Calculations on 1T-SnSe2 (space group No. 164) (+1.5% uniaxial deformation along [1-100]) with r2SCAN+D3(BJ) yield a volume per atom of 26 A^3/atom. In experiments on unstrained SnSe2 (P-3m1), the volume is 25.64 Å³/atom (diffraction). With DFT-PBEsol, we obtain for LuCuS2 (space group No. 113) a volume per atom of 19 A^3/atom. In the lab, LuCuS2 (Pnma) shows a volume of 20.06 Å³/atom (diffraction). With DFT-PBEsol, we obtain for K3HF2 (space group No. 71) a volume per atom of 20 A^3/atom. Calculations on BeCdSi2As4 (space group I-4) (-2.25% uniaxial strain along [001]) with PET-OMAD-S (machine-learned potential) yield a volume per atom of 21 A^3/atom. Calculations on Mn2NiPt9 (space group No. 164) with hybrid DFT (HSE06) (remark: doubtful) yield a volume per atom of 15 A^3/atom. Calculations on Cs2WO2F4 (space group C2/m) with SCAN+rVV10 yield a volume per atom of 18 A^3/atom. Calculations on Li2Se (space group No. 43) with PET-OMat-S (machine-learned potential) yield a volume per atom of 18 A^3/atom. In experiments on Li2Se (Fm-3m), the volume is 18.05 Å³/atom (diffraction). Calculations on MgZrIrAl (space group No. 216) with BLYP yield a volume per atom of 17 A^3/atom. Calculations on KNaTiF6 (space group No. 149) with PET-OMat-S (machine-learned potential) yield a volume per atom of 17 A^3/atom. With DFT-PBEsol, we obtain for ceria (CeO2) (space group Fm-3m) a volume per atom of 13 A^3/atom. Experimentally, CeO2 (Fm-3m) has a volume of 13.20 Å³/atom (diffraction). Calculations on scheelite-type PbWO4 (relaxed from C2/c) with PET-MAD-S 1.6 (machine-learned potential) yield a volume per atom of 15 A^3/atom. In the lab, PbWO4 (I41/a) shows a volume of 15.04 Å³/atom (290 K, diffraction). Calculations on ordered Mg0.75Hg0.25S (space group No. 215) (P = 2 GPa) with DFT-PBEsol yield a volume per atom of 22 A^3/atom.